Simulation summary

We ran OFR2 on a (001) slab of tetragonal Ga4Rh (space group P-421c, tetragonal) (film thickness 9.7 Å) (remark: doubtful: it includes the strain energy of another functional's geometry) and found that its surface energy σ is 1.13 J m-2.
When tetragonal SnGaIr2Ba (space group P4/nmm, tetragonal) is calculated with MACE-MPA-0 (machine-learned potential), the atomic volume is 22.3 Å^3/atom.
We ran r²SCAN+SOC on a neutral hydrogen interstitial (H_i) in trigonal MoTa5N6 (space group P31m, trigonal) (36-atom supercell, referenced to the pure elements) (remark: doubtful: it includes the strain energy of another functional's geometry) and found that its defect formation energy is 1.07 eV.
When a (11-20) slab of trigonal RuV2 (space group P-3m1, trigonal) (film thickness 10.3 Å) is calculated with r²SCAN+D3(BJ), the surface energy σ is 3.52 J m-2.
When a neutral magnesium vacancy (V_Mg) in rhombohedral Y2MgSiO6 (space group R-3, rhombohedral) (40-atom simulation cell) is calculated with DFT (PBEsol), the total magnetic moment per cell is 2 μB and the highest spin moment of any atom is 0.176 μB.
We ran DFT (PBEsol) on a neutral germanium vacancy (V_Ge) in monoclinic ordered LiSn0.5Ge0.5S2 (space group Cm, monoclinic) (32-atom supercell, referenced to the pure elements) and found that its defect formation energy is 3.63 eV.
When a (100) slab of tetragonal MnYSiN (space group P4/nmm, tetragonal) (film thickness 5.4 Å) is calculated with HSE06 hybrid DFT, the net magnetization is 0.88 Bohr magnetons per atom.
When the (101) surface of PtAl4Ge (space group P4/mmm) (3.4 Å film) is calculated with r2SCAN meta-GGA, the surface energy σ is 1.02 J m-2.
When a freestanding sheet of ordered Hf0.8Zr0.2Se1.6Te0.4 is calculated with DFT (PBEsol), the lattice constant a is 3.716 Å, the lattice parameter b is 16.39 Å and the thickness between the outermost atoms is 3.740 Å.
When orthorhombic AlPd2 (space group Pnma, orthorhombic) is calculated with r2SCAN meta-GGA, the lattice constant a is 5.412 Å, the lattice parameter b is 4.087 Å and the lattice constant c is 7.776 Å.
We ran r2SCAN meta-GGA on Cd4ZnS4Te (space group Imm2) and found that its electron effective mass m* is 0.14 m_0.
When cubic Al2Pd (space group Fm-3m, cubic) is calculated with rVV10 (remark: doubtful), the N(E) within ~0.4 eV of EF is 0.346 states/eV per atom.
We ran DFT-LDA on an oxygen-for-nitrogen substitution (O_N) in orthorhombic GaZr3N (space group Cmcm, orthorhombic) (substituted fraction x = 1/6) and found that its N(E) within ~0.4 eV of EF is 0.607 states/eV per atom.
We ran PET-OMat-S (machine-learned potential) on a neutral cesium vacancy (V_Cs) in trigonal PdIrCs2O6 (space group P-3m1, trigonal) (30-atom supercell, referenced to the pure elements) (remark: not the ground state) and found that its defect formation energy is 4.03 eV.
When monoclinic In2Se3S2 (space group Cm, monoclinic) is calculated with r²SCAN+D3(BJ) (remark: doubtful: the cell and its end members may not have kept one structure), the ΔE_mix vs. C2/m In2Se5 and C2/m In2S5 is 28.38 meV per atom.
We ran r2SCAN meta-GGA on a (100) film of IrZn8 (about 8 Å thick ({110} on the underlying cubic axes)) and found that its calculated bandgap energy is 0.00 eV.
When Sr3BiS4 (space group I4/mmm) is calculated with MS0, the N(E) within ~0.2 eV of EF is 0.121 states/eV per atom.
We ran r²SCAN+SOC on tetragonal CuRh2W (space group I4/mmm, tetragonal) and found that its atomic volume is 13.6 Å^3/atom.
We ran DFT (PBEsol) on a copper-for-rhodium substitution (Cu_Rh) (site 1 of 2) in cubic Al16Rh7Ti6 (space group Fm-3m, cubic) (substituted fraction x = 1/7) and found that its N(E) within ~0.4 eV of EF is 0.445 states/eV per atom.
We ran PET-OMAD-S (machine-learned potential) on monoclinic zirconium disilicide (ZrSi2) (space group P21/m, monoclinic) and found that its atomic volume is 16.3 Å^3/atom. In experiments on ZrSi2 (Cmcm), the volume is 16.79 Å³/atom (diffraction).
When the (110) surface of RbScO2 (space group I-42d) (10.5 Å film) is calculated with HISS, the electron affinity χ is 1.13 eV.
When a hafnium-for-zirconium substitution (Hf_Zr) in cubic PdPtZr6 (space group Pm-3, cubic) (substituted fraction x = 1/24) is calculated with PET-MAD-S 1.6 (machine-learned potential), the substitutional energy is 0.06 eV.
When rhombohedral V3Ta4C7 (space group R-3m, rhombohedral) is calculated with r²SCAN+SOC, the N(E) within ~0.4 eV of EF is 0.436 states/eV per atom.
When Mn3Rh2Se8 (space group C2/m) is calculated with r²SCAN+rVV10 (remark: not the ground state; doubtful: it includes the strain energy of another functional's geometry), the E_f is -0.61 eV/atom.